r2SCAN+rVV10 gives CoNiAl2 intermetallic (space group P4/mmm, tetragonal) an atomic volume of 11.4 Å³ per atom. PET-OMat-S+D3(BJ) (machine-learned potential) gives Sb2Se2Te (space group R-3m) an atomic volume of 28.2 Å³ per atom. When Sb2Se2Te (R3m) is measured, the volume is 28.79 Å³/atom (diffraction).